Simulation summary

| Crystal | Symmetry | Case | Functional | Remark | Result | experiment |
|---|---|---|---|---|---|---|
| Ga5P2Bi3 | #44 | -3% biaxial strain in the (100) plane | LDA | doubtful: the k-mesh, or the interpolation on it, may be too coarse | density of states within about 0.2 eV of the Fermi level 0.076 states/eV per atom | - |
| delta′-Ti2N | - | -0.75% biaxial strain in the (001) plane | AM05 | - | density of states within about 0.2 eV of the Fermi level 0.401 states/eV per atom; energy relative to the unstrained cell 2.176 meV/atom; mean in-plane stress, positive in tension -3.731 GPa | - |
| Ni | Fm-3m | - | PBEsol | - | density of states within about 0.2 eV of the Fermi level 1.660 states/eV per atom; mean Fermi velocity 2.847 10⁵ m/s; spin polarisation near the Fermi level -79.52 %; shear modulus (Hill average) 107.5 GPa; Young's modulus (Hill average) 278.6 GPa; elastic constant C11 316.7 GPa | shear modulus = 80 GPa, Young's modulus = 200 GPa (fcc), C11 = 247 GPa (fcc, 300 K) |
| hcp Cu | #194 | +1% biaxial strain in the (0001) plane | PBE | - | density of states within about 0.2 eV of the Fermi level 0.325 states/eV per atom; mean Fermi velocity 9.907 10⁵ m/s; energy relative to the unstrained cell 2.490 meV/atom; mean in-plane stress, positive in tension 2.548 GPa | - |
| NbTaN2 | #187 | +5.4% shear strain between [1-100] and [0001] | vdW-DF-cx | - | density of states within about 0.2 eV of the Fermi level 0.203 states/eV per atom; mean Fermi velocity 4.362 10⁵ m/s; energy relative to the unstrained cell 20.88 meV/atom; shear stress 11.59 GPa | - |
| SnMoCl4 | P2/m | - | LDA | - | density of states within about 0.2 eV of the Fermi level 0.599 states/eV per atom; spin polarisation near the Fermi level -17.06 %; largest spin moment on one atom 1.091 μB | - |
| AuCuSnSb | P3m1 | - | r2SCAN | - | density of states within about 0.2 eV of the Fermi level 0.401 states/eV per atom; mean Fermi velocity 8.302 10⁵ m/s | - |
| HgCl | #221 | - | r2SCAN+D3(BJ) | - | density of states within about 0.2 eV of the Fermi level 0.888 states/eV per atom; mean Fermi velocity 3.912 10⁵ m/s; energy relative to the I4/mmm structure 467.5 meV/atom | - |
| PdCo | #187 | -2.4% uniaxial strain along [11-20] | RPBE | - | density of states within about 0.2 eV of the Fermi level 0.979 states/eV per atom; mean Fermi velocity 3.439 10⁵ m/s; spin polarisation near the Fermi level -72.70 %; largest spin moment on one atom 1.953 μB | unstrained PdCo (alloy, Fm-3m): ordered moment = 2 μB (for Co, neutron diffuse scattering) |
| ZrHf3C2N2 | #6 | - | RPBE | - | density of states within about 0.2 eV of the Fermi level 0.245 states/eV per atom | - |
| ZrHf2CN2 | #139 | - | WC | - | density of states within about 0.2 eV of the Fermi level 0.254 states/eV per atom | - |
| CoMnLi2As2 | #115 | -1.2% biaxial strain in the (001) plane | PBEsol | - | density of states within about 0.2 eV of the Fermi level 0.628 states/eV per atom; spin polarisation near the Fermi level -4.21 %; largest spin moment on one atom 2.516 μB | - |